Computed values

[r2SCAN] ordered Ga₀.₅Al₀.₅N (P4/mmm), on the lattice of ScAlN2 (remark: without LO-TO splitting): ω_max(Γ) = 562 cm-1
[PET-OMAD-S (machine-learned potential)] InGa₃Al₃N₇ (Cm): Debye temperature derived from elastic moduli = 622.0 K
[LDA] AlCl3, sheet, +2% biaxial strain in its plane (remark: without LO-TO splitting): ω_max(Γ) = 489 cm-1
[rev-vdW-DF2] NbWS₄ (P-3m1): mean atomic volume = 18.6 Å³/atom
[GW (G₀W₀@PBEsol)] zinc-blende BeSe (F-43m), -2% uniaxial strain along [110]: calculated electronic band gap = 3.44 eV; vs experiment: unstrained BeSe (F-43m): band gap = 4.2 eV
[TPSS] β-LiAl (Fd-3m): DOS within ~0.2 eV of EF = 0.162 states/eV per atom, mean magnitude of the group velocity on the Fermi surface = 5.545 10⁵ m/s
[PBE] rhombohedral perovskite CsGeBr₃, on the lattice of CsGeCl3: ⟨dNN⟩ = 2.872 Å, avg. 1NN shell distance (Br site) = 2.622 Å
[PET-MAD-S 1.6+D3(BJ) (machine-learned potential)] RuSn2 (P42/mnm): mean atomic volume = 23.3 Å³/atom; vs experiment: RuSn2 (I4/mcm): volume = 19.37 Å³/atom (diffraction)